Computed values

CuAu-type NbIr by DFT (PBE) -> D(E) averaged from about 0.2 eV below to about 0.2 eV above EF 0.823 states/eV per atom, average band velocity magnitude at EF 6.102 10⁵ m/s, direction-averaged Drude plasma frequency 7.708 eV, ab-plane unscreened plasma frequency 7.757 eV, Drude plasma frequency for light polarized along c 7.610 eV, directionally averaged resistivity–mean free path product 5.889 10⁻¹⁶ Ω m²
bcc Fe in Im-3m by DFT (r2SCAN) -> D(E) averaged from about 0.2 eV below to about 0.2 eV above EF 0.750 states/eV per atom, average band velocity magnitude at EF 4.411 10⁵ m/s, spin polarization P close to the Fermi level -67.64 %, largest atomic spin magnetic moment 2.695 μ_B [experimental value: ordered moment 2.2 μB (for Fe, neutron scattering)]
fcc Li, +2% equibiaxial strain in (111) by DFT (PBE) -> D(E) averaged from about 0.2 eV below to about 0.2 eV above EF 0.483 states/eV per atom, average band velocity magnitude at EF 8.383 10⁵ m/s, E_strain 1.952 meV per atom, mean in-plane normal stress in the tension-positive convention 0.646 GPa
WC-type MoP by DFT (PBEsol) -> D(E) averaged from about 0.2 eV below to about 0.2 eV above EF 0.386 states/eV per atom, average band velocity magnitude at EF 6.273 10⁵ m/s
tetragonal HgBa2CuO4 in No. 123, +1.5% equibiaxial strain in (001) by BLYP -> D(E) averaged from about 0.2 eV below to about 0.2 eV above EF 0.101 states/eV per atom, E_strain 4.088 meV per atom, mean in-plane normal stress in the tension-positive convention 2.163 GPa
hexagonal WReS4 in No. 187 by rev-vdW-DF2 -> D(E) averaged from about 0.2 eV below to about 0.2 eV above EF 0.543 states/eV per atom, spin polarization P close to the Fermi level 14.72 %, largest atomic spin magnetic moment 0.404 μ_B
rhombohedral Bi3Sb2Te5 in No. 166, P = 6 GPa by DFT (PBE) -> D(E) averaged from about 0.2 eV below to about 0.2 eV above EF 0.524 states/eV per atom
Ge9Sn in R3m by GFN1-xTB (tight binding) -> D(E) averaged from about 0.2 eV below to about 0.2 eV above EF 0.054 states/eV per atom, Hill-averaged shear modulus GH 29.56 GPa, Hill-averaged Young's modulus 77.37 GPa, elastic modulus C11 106.8 GPa, elastic modulus C12 48.84 GPa, elastic modulus C13 43.69 GPa
rhombohedral Pt2Te3 in No. 166 by DFT (PBE) -> D(E) averaged from about 0.2 eV below to about 0.2 eV above EF 0.278 states/eV per atom
Ta2Nb2CN3 in P3m1, +1.5% biaxial strain in the (0001) plane by SCAN -> D(E) averaged from about 0.2 eV below to about 0.2 eV above EF 0.258 states/eV per atom
NiAg in R-3m by DFT-LDA -> D(E) averaged from about 0.2 eV below to about 0.2 eV above EF 0.974 states/eV per atom, average band velocity magnitude at EF 3.142 10⁵ m/s, largest atomic spin magnetic moment 0.058 μ_B
tetragonal TaNb2P3 in No. 139, P = 8 GPa by AM05 -> D(E) averaged from about 0.2 eV below to about 0.2 eV above EF 0.698 states/eV per atom